Computed values

## Ir5CoAl4 (P4/mmm), (110) surface, 6.3 Å film
HSE06 results
calculated E_gap: 0.00 eV

## La4GeSb, (001)-cut slab, film thickness ~9 Å, plane indexed on the ordered lattice, Bi replacing the outermost Sb atoms
r2SCAN results
electronic DOS in a window of about ±0.2 eV centered on the Fermi energy: 1.311 states/eV per atom

## Fe5AgGe2 (Pn-3m), far pair
MGGAC results
electronic DOS in a window of about ±0.4 eV centered on the Fermi energy: 0.657 states/eV per atom
spin polarization near the Fermi level: -54.10 %
total magnetization of the cell: 26.97 μB
highest spin moment of any atom: 2.879 μB

## KTaO3 (Pm-3m), As substituting for Ta, 25% As
evGW@r2SCAN results
calculated largest energy gap near the Fermi level: 4.250 eV
calculated gap between the highest occupied and lowest unoccupied levels: 4.250 eV
lab value: undoped KTaO3 (cubic perovskite, Pm-3m): band gap 3.62 eV (286 K, second of two analyses of same data, Faraday effect)

## (100)-oriented tetragonal Mg2Ag2In surface (#127), 7.5-Å-thick slab
HISS results
calculated E_gap: 0.00 eV

## hexagonal Sc10In3Te3 (#189), tin-for-indium substitution (Sn_In), on 1 of 6 sublattice sites
LDA results
electronic DOS in a window of about ±0.4 eV centered on the Fermi energy: 0.894 states/eV per atom

## (311)-oriented L12 TiPt3 surface, 5.9-Å-thick slab
PBEsol results
electron work function: 4.89 eV
lab value: TiPt3 (Pm-3m): work function 5.02 eV (single crystal, (111) face, ultraviolet photoelectron spectroscopy)

## Zr4IrPtNi2Ge8 (Cm)
MACE-MPA-0 (machine-learned potential) results
ΔHf: -0.45 eV atom⁻¹

## Cu2GeSSe2 (Cm), Sb substituting for Ge, 1 in 5
SG4 results
electronic DOS in a window of about ±0.4 eV centered on the Fermi energy: 0.297 states/eV per atom

## tetragonal Nb3WMo4 (#123), tantalum-for-molybdenum substitution (Ta_Mo) (8-fold site), x_Ta = 25%
r2SCAN+SOC results
electronic DOS in a window of about ±0.4 eV centered on the Fermi energy: 0.703 states/eV per atom

## ZnGePAs (I212121), B substituting for Ge, 1 in 8
HSE06 results
calculated largest energy gap near the Fermi level: 1.623 eV
calculated gap between the highest occupied and lowest unoccupied levels: 0.000 eV

## cubic TiV2Ir (#216), neutral missing iridium atom (Va_Ir), 32-atom supercell, elemental reference states
PBEsol results
energy of formation: 5.14 eV

## hexagonal Sc3Cu2Zn3 (#189), gallium-for-zinc substitution (Ga_Zn), on 1 of 9 sublattice sites
PBEsol results
substitution energy E_sub: -0.59 eV

## cubic potassium hexafluoronickelate (K2NiF6) (#225), (110) surface, 5.7-Å-thick slab
PBEsol results
surface energy σ: 0.19 J/m^2

## hexagonal AuZn5 (#189)
HSE06 results
C33: 142.8 GPa
C44: 61.56 GPa
Hill-averaged Poisson ratio: 0.270

## (100)-oriented tetragonal Pu2Rh2In surface (#127), 3.7-Å-thick slab
LDA results
electronic DOS in a window of about ±0.2 eV centered on the Fermi energy: 4.152 states/eV per atom
spin polarization near the Fermi level: 85.39 %
highest spin moment of any atom: 4.747 μB

## triclinic Ag5Au3O8 (#2)
MACE-MPA-0 (machine-learned potential) results
bulk modulus K: 49 GPa

## monoclinic WMo4S8Se2 (#8), scandium-for-molybdenum substitution (Sc_Mo) (site 3 of 4), on 1 of 12 sublattice sites
rVV10 results
remark: doubtful: it relaxed to a cell whose proportions differ from the given one's by over 8%
total magnetization of the cell: 0.223 μB
highest spin moment of any atom: 0.049 μB

## orthorhombic titania (TiO2) (#62), (001) surface, 4.5-Å-thick slab
HSEsol results
CBM depth below vacuum: 3.80 eV
lab value: TiO2 (phase not stated): electron affinity 4 eV

## (100)-oriented tetragonal MgCd4O5 surface (#82), 3.9-Å-thick slab
vdW-DF-cx results
CBM depth below vacuum: 4.87 eV

## hexagonal Y6RhIn2 (#189), neutral missing yttrium atom (v_Y) (13-fold site), 27 atoms per supercell
r2SCAN results
electronic DOS in a window of about ±0.4 eV centered on the Fermi energy: 1.160 states/eV per atom

## orthorhombic Al8PAs6Sb (#25), tin-for-antimony substitution (Sn_Sb), on 1 of 4 sublattice sites
LDA results
remark: doubtful: it includes the strain energy of another functional's geometry
substitution energy E_sub: 1.57 eV

## monoclinic BaCrSeO6 (#5), neutral missing oxygen atom (v_O) (site 3 of 3), 27-atom supercell, elemental reference states
PBEsol results
energy of formation: 0.87 eV

## elemental silver (Ag), substitutional rhenium (Re_Ag), on 1 of 27 sublattice sites
r2SCAN+rVV10 results
spin polarization near the Fermi level: -25.48 %